First-principles data

MnCoAl2 [P4/mmm] | DFT (PBEsol) | E_f -0.40 eV atom⁻¹
Zn2In2S2Se3 [P-3m1] | rev-vdW-DF2 | softest optical mode frequency at q = 0 (negative if unstable) -84.09 cm-1
ordered Mg0.25Zn0.75Pt [I4/mmm] | DFT (LDA) (remark: doubtful: it includes the strain energy of another functional's geometry) | E_f -0.67 eV atom⁻¹
Hf4B3C [Pm-3m] | r²SCAN-L | reflectance R at λ = 589 nm 51.23 % | n(589 nm) 1.795 | optical constant k at λ = 589 nm 2.629 | n(193 nm) 2.071 | optical constant k at λ = 193 nm 1.931
Cd2Al2SiGeO8F2 [C2] | DFT (PBEsol) | volume per atom 10.9 Å^3/atom
Ga2Al2B3As7 [R3m] | MACE-MPA-0 (machine-learned potential) | volume per atom 19.3 Å^3/atom
ordered inverse spinel zinc orthotitanate | DFT (PBEsol) | volume per atom 10.7 Å^3/atom [measured: volume = 10.81 Å³/atom (diffraction)]
TiMoAuAl5 [Pmm2] | hybrid DFT (HSE06) | E_f -0.39 eV atom⁻¹
LaSc2O4 [Cmcm] | hybrid DFT (HSE06) | density of states within about 0.4 eV of the Fermi energy 0.136 states/eV per atom
Ba2FeCuO4 [C2/m], at 4.5 GPa | hybrid DFT (HSE06) | calculated bandgap 2.85 eV
PbGe2Cl6 [C2/m], -2% uniaxial strain along [100] | rev-vdW-DF2 | average electron effective mass 0.51 m_0
BaSrZr2O6 [R3m], at 20 GPa | DFT (PBEsol) (remark: doubtful: the cell's symmetry or starting geometry may have kept it from a lower structure) | mean distance to the closest neighbouring atom 2.173 Å | distance from strontium to the closest atom in its first coordination shell 2.823 Å | longest Sr bond length in the first coordination shell 2.823 Å
NpRh2Ge2 [I4/mmm], +1.5% biaxial strain in the (110) plane | r²SCAN-L | net magnetic moment μ 0.85 μ_B/atom
Al5Ga3N8 [C222], +1.5% uniaxial strain along [100] | DFT (PBEsol) | volume per atom 8.8 Å^3/atom
YScSb [P4/nmm] | r²SCAN+rVV10 | density of states within about 0.2 eV of the Fermi energy 0.817 states/eV per atom
CaFeN3 [Cmcm] | DFT (LDA) (remark: doubtful: it includes the strain energy of another functional's geometry) | E_f -0.76 eV atom⁻¹
C8H8Br4 [P2_1/c], at 2 GPa | DD-PBE0 | calculated bandgap 5.46 eV
Cd2SiGeO6 [R-3], R-3 order with 100% unlike pairs | MACE-MPA-0+D3(BJ) (machine-learned potential) | arithmetic mean of the Voigt and Reuss shear moduli 56.75 GPa | VRH Young's modulus 152.6 GPa | highest Gamma-point phonon wavenumber of the calculated cell 754.2 cm-1 | energy per atom referenced to the R3 atomic arrangement 0.318 meV per atom | Poisson's ratio from the Hill-averaged bulk and shear moduli 0.344 | longitudinal sound velocity vl (polycrystalline) 6.135 km/s
COTe [R3m], -1% uniaxial strain along [11-20] | SCAN0 | calculated direct gap Eg,dir 4.999 eV
Ba2LaTaO6 [C2/m], -0.5% uniaxial strain along [100] | DFT (PBEsol) | strain-induced change in total energy 0.229 meV per atom | uniaxial stress (+ tensile, − compressive) -0.795 GPa
ZnAl2SnN4 [Pm], +2% biaxial strain in the (001) plane, other dimensions held | DFT (PBEsol) | strain-induced change in total energy 11.16 meV per atom | mean biaxial stress (tension positive) 7.747 GPa
Cs3In3As2 [R-3m], on the lattice of Cs3In3P2 | DFT (r2SCAN) | mean distance to the closest neighbouring atom 3.202 Å | average As-site bond length (3 nearest neighbors) 2.937 Å
Ta2MoWPt2Al10 [Fmm2], at 5 GPa | DFT (r2SCAN) | volume per atom 14.8 Å^3/atom
Si2H2Cl4 [P21/c], +1% uniaxial strain along [001] | MS-PBEl (remark: doubtful) | average electron effective mass 2.02 m_0
Mg2IrRhZn4 [Amm2] | PET-OMAD-S (machine-learned potential) | E_f -0.23 eV atom⁻¹
Mg6S4SeTe [Cm] | DFT (r2SCAN) | average Mg-site bond length (4 nearest neighbors) 2.533 Å
MnCo3Ga2 [P-3m1] | DFT (PBEsol) | net magnetic moment μ 0.72 μ_B/atom
In2AlN2P [P3m1] | PET-OMAD-S (machine-learned potential) | softest optical mode frequency at q = 0 (negative if unstable) 32.90 cm-1
BeGa2SiN4 [I-42m] | mBJ | mh* (harmonic average over directions) 0.649 m_0
CoPdNi2Si4 [Pm], -3% biaxial strain in the (001) plane | PET-MAD-S 1.6 (machine-learned potential) | strain-induced change in total energy 19.78 meV per atom | mean biaxial stress (tension positive) -8.937 GPa
Sr2Rh2GeSi [P4mm], -1% biaxial strain in the (001) plane | DFT (r2SCAN) | calculated bandgap 0.00 eV
TiNbN2 [P4/mmm], -0.8% biaxial strain in the (001) plane | hybrid DFT (HSE06) | density of states within about 0.2 eV of the Fermi energy 0.317 states/eV per atom | ⟨vF⟩ 11.23 10⁵ m/s | mean biaxial stress (tension positive) -7.105 GPa